Cu<sub>2</sub>PtTi (#123) by PET-OMat-S (machine-learned potential) -> volume per atom 14 A^3/atom
Cd<sub>6</sub>Se<sub>5</sub>Te (#156) by r²SCAN+rVV10 -> volume per atom 29 A^3/atom
Hg<sub>3</sub>Cd<sub>3</sub>Se<sub>2</sub>Te<sub>4</sub> (#8) by r²SCAN+rVV10 -> formation energy per atom -0.4 eV atom⁻¹
V6SnSb (Pm-3) by PET-OMat-S (machine-learned potential) -> Voigt–Reuss–Hill shear modulus 47.38 GPa, Young's modulus (Voigt–Reuss–Hill average) 128.8 GPa, C<sub>11</sub> 226.8 GPa, C<sub>12</sub> 116.4 GPa, C<sub>44</sub> 42.79 GPa, ν<sub>H</sub> 0.360
AlGdO<sub>3</sub> (#167) by HSE06 -> volume per atom 10 A^3/atom; vs experiment: AlGdO3 (Pnma): volume 10.38 Å³/atom (295 K, diffraction)
Sb<sub>3</sub>Se<sub>2</sub> (#166), (0001) in-plane biaxial strain of -1.2% by HSE06 -> theoretical electronic band gap 0.0 eV
Y3Sc3AuSi2 (P-62m) by HSE06 (remark: doubtful: it includes the strain energy of another functional's geometry) -> formation energy per atom -0.7 eV atom⁻¹
LaAl (Pm-3m) by HSEsol -> volume per atom 27 A^3/atom
Ga<sub>2</sub>AlInN<sub>3</sub>As (#6) by HSE06 -> N(E) within ~0.2 eV of E<sub>F</sub> 0.045 states/eV per atom
ordered AlAs<sub>0.25</sub>Sb<sub>0.75</sub> (#160) by HSE06 -> bulk modulus B<sub>0</sub> 60 GPa
Al<sub>2</sub>BNP<sub>2</sub> (#8) by r²SCAN -> theoretical lowest direct bandgap 0.695 eV
Ag<sub>6</sub>Mg<sub>4</sub>SrBa (#191), (10-10) in-plane biaxial strain of +4.5% by HISS -> N(E) within ~0.4 eV of E<sub>F</sub> 0.398 states/eV per atom
AlGa<sub>2</sub>InAs<sub>4</sub> (#38), -3% [100] uniaxial strain by HSE06 -> lowest zone-center optical phonon frequency (negative if imaginary) 49.33 1/cm
GaInLi<sub>2</sub>Te<sub>4</sub> (#82) by HSE06 -> lowest zone-center optical phonon frequency (negative if imaginary) 49.11 1/cm
γ′-AlPt<sub>3</sub>, (001) in-plane biaxial strain of -1.2% by PET-OMAD-S (machine-learned potential) -> volume per atom 14 A^3/atom
AlGa<sub>5</sub>N<sub>6</sub> (#156) by DSH+SOC -> theoretical electronic band gap 3.8 eV